Simulation summary

Crystal & Space group & Case & Functional & Remark & Result & measured \\
\hline
corundum-type V$_{2}$O$_{3}$ & R-3c & +1% uniaxial strain along [11-20] & r2SCAN & - & c 14.00 angstrom; density ρ 4.947 g/cm3; mean NN distance 1.964 angstrom; shortest O–neighbor distance in the first coordination shell 1.960 angstrom; distance from O to its farthest first-shell neighbor 2.076 angstrom; mean transverse normal strain -0.473 % & unstrained V2O3 (corundum, R-3c): c = 14.002 Å (298 K), density 4.87 g/cm³ (given as specific gravity) \\
AsGaCl6 & R-3 & - & HSE06 & - & calculated band-gap energy 2.83 eV & - \\
Zr$_{2}$Au$_{4}$Ga$_{3}$ & C2/m & - & PBEsol & doubtful: it relaxed to a cell whose proportions differ from the given one's by over 8% & near-Fermi-level density of states (DOS, window half-width ≈ 0.2 eV) 0.382 states/eV per atom & - \\
C$_{20}$H$_{8}$N$_{2}$S$_{4}$ & P2$_{1}$ & at 6 GPa & HSE12 & - & conduction-band effective mass 4.84 m_e & - \\
CdHg$_{4}$Se$_{5}$ & I-4 & -4.5% biaxial strain in the (001) plane & B3PW91 & - & calculated minimum direct band gap 0.351 eV & - \\
Ti$_{2}$AlC MAX phase & P6$_{3}$/mmc & +2% uniaxial strain along [0001], other dimensions held & r2SCAN & - & mean NN distance 2.314 angstrom; shortest Al–neighbor distance in the first coordination shell 2.933 angstrom; distance from Al to its farthest first-shell neighbor 3.055 angstrom & - \\
CaSnTeO$_{6}$ & P312 & +3% uniaxial strain along [1-100] & HSE06 & - & V/N 13.6 Å³/atom & - \\
Ce$_{2}$LiCuO$_{2}$S$_{2}$ & P2$_{1}$/m & - & PBEsol & - & total magnetic moment per atom 0.25 Bohr magnetons per atom & - \\
GaAl4P5 & I-4m2 & - & PBEsol & - & low-frequency dielectric constant 10.9 & - \\
Ti2CrSi6 & C222 & on the lattice of V2CrSi6 & r2SCAN & - & near-Fermi-level density of states (DOS, window half-width ≈ 0.2 eV) 0.313 states/eV per atom & - \\
Hf$_{3}$N$_{4}$ & Pnma & - & HSEsol+SOC & - & V/N 11.8 Å³/atom & Hf3N4 (I-43d): volume 10.75 Å³/atom (diffraction) \\
C$_{26}$H$_{8}$Br$_{2}$F$_{14}$N$_{2}$O$_{4}$ & P-1 & at 0.5 GPa & LDA & doubtful & directionally averaged hole effective mass (harmonic mean) 4.680 m_e & - \\